Computed values

r2SCAN meta-GGA run on sigma-Ta₂Al (space group P4₂/mnm), +2.4% biaxial strain parallel to (110) finished: average DOS within approximately ±0.4 eV of the Fermi level = 0.592 states/eV per atom, E(ε) − E(0) = 20.62 meV per atom, mean in-plane stress σ_∥ (positive = tensile) = 7.753 GPa
HISS run on NbC (space group Immm) finished: average DOS within approximately ±0.4 eV of the Fermi level = 0.270 states/eV per atom
r2SCAN+rVV10 run on barium manganese oxide (Ba₅Mn₅O₁₃) (space group P4/m) finished: average DOS within approximately ±0.4 eV of the Fermi level = 0.103 states/eV per atom, electron spin polarization in an energy window around E_F = 99.21 %, largest local spin magnetic moment μ_spin = 3.349 μB
PBEsol+SOC run on Ta3Co7RuAl (space group P3m1) finished: average DOS within approximately ±0.4 eV of the Fermi level = 1.312 states/eV per atom, largest local spin magnetic moment μ_spin = 0.428 μB, largest orbital moment magnitude on any atom = 0.028 μB
DFT (PBEsol) run on Ni₃Ag₂PtCu₉ intermetallic (space group Cm) finished: average DOS within approximately ±0.4 eV of the Fermi level = 0.670 states/eV per atom, electron spin polarization in an energy window around E_F = -15.78 %, largest local spin magnetic moment μ_spin = 0.232 μB
SCAN+rVV10 run on TaSn2PtS8 (space group P2/m), +1% biaxial strain in the (001) plane, other dimensions held (remark: doubtful: the average over energy may be far from the value at the Fermi level itself, and can even change the other way) finished: average DOS within approximately ±0.4 eV of the Fermi level = 0.233 states/eV per atom
r2SCAN meta-GGA run on chromium sulfide (Cr₃S₄) (space group R3̄), P = 8 GPa finished: average DOS within approximately ±0.4 eV of the Fermi level = 0.575 states/eV per atom
r2SCAN+rVV10 run on Ge₃Bi₂Se₆ (space group R3m), P = 1.5 GPa finished: average DOS within approximately ±0.4 eV of the Fermi level = 0.180 states/eV per atom
r2SCAN meta-GGA run on Ni3P (space group I-4) finished: average DOS within approximately ±0.4 eV of the Fermi level = 0.617 states/eV per atom
MS-PBEl run on barium hafnium telluride (Ba₄Hf₃Te₁₀) (space group I4/mmm) finished: average DOS within approximately ±0.4 eV of the Fermi level = 0.180 states/eV per atom
MGGAC run on Sr₉Cd₄Bi₉ intermetallic (space group Pbam), (010) in-plane biaxial strain of +2%, no out-of-plane cell relaxation finished: average DOS within approximately ±0.4 eV of the Fermi level = 0.294 states/eV per atom
r2SCAN meta-GGA run on Ir₂CoPt intermetallic (space group P4mm), ↑↓↑↓ spin order finished: average DOS within approximately ±0.4 eV of the Fermi level = 0.967 states/eV per atom, largest local spin magnetic moment μ_spin = 1.974 μB
r2SCAN+SOC run on Al₅Cd intermetallic (space group Pmma), lattice fixed to that of Al₅Zn finished: average DOS within approximately ±0.4 eV of the Fermi level = 0.335 states/eV per atom
HSE06 hybrid DFT run on uranium antimonide (USb₂) (space group Pnma) finished: average DOS within approximately ±0.4 eV of the Fermi level = 0.327 states/eV per atom, electron spin polarization in an energy window around E_F = 53.66 %, largest local spin magnetic moment μ_spin = 2.032 μB; vs measured: USb2 (P4/nmm): ordered moment = 1.9 μB (single crystal, for U, elastic neutron scattering)
HSE06 hybrid DFT run on C6GeSi5 (space group P3m1) finished: average DOS within approximately ±0.4 eV of the Fermi level = 0.086 states/eV per atom
DFT (PBEsol) run on TaV₂Rh₃Ni₆ intermetallic (space group C2/m), (100) in-plane biaxial strain of +4.5%, no out-of-plane cell relaxation finished: average DOS within approximately ±0.4 eV of the Fermi level = 1.069 states/eV per atom, E(ε) − E(0) = 81.21 meV per atom, mean in-plane stress σ_∥ (positive = tensile) = 21.31 GPa